Simulation summary

With DD-r²SCANH, we obtain for trigonal Cl6 In1 Rb1 Zn1 (space group P312) a calculated band gap of 7.09 eV. With SCAN, we obtain for CsHgAlP2 (space group C2/m) a calculated band gap of 0.88 eV. With r²SCAN, we obtain for tetragonal Co3 Cu2 Ni1 (space group P4mm) (+1% (001) biaxial strain, out-of-plane dimension fixed) a calculated band gap of 0.00 eV. Calculations on rhombohedral Au2 Ni1 Sn1 (space group R3m) (shear strain of +5.4% between the [1-100] and [0001] directions) with HSE06 yield a calculated band gap of 0.00 eV. With sX-LDA, we obtain for triclinic C15H26O3S (space group P1) (at p = 0.5 GPa) a calculated band gap of 5.42 eV. With HSE06, we obtain for tetragonal Cu1 S2 Sc1 (space group P-4m2) a calculated band gap of 2.41 eV. Measurements on Cu1 S2 Sc1 (P3m1) find a band gap of 2.05 eV (powder, diffuse reflection spectroscopy). With HSE06, we obtain for orthorhombic Sc2S3 (scandium sesquisulfide) (space group Fddd) (-1.6% [001] uniaxial strain) a calculated band gap of 1.88 eV. As measured, unstrained Sc2S3 (Fddd) has a band gap of 2.53 eV (powder, diffuse reflection spectroscopy). With r²SCAN+rVV10, we obtain for tetragonal Co1 Mn1 Se2 (space group P-4m2) (remark: doubtful: it relaxed to a cell whose proportions differ from the given one's by over 8%) a calculated band gap of 0.00 eV.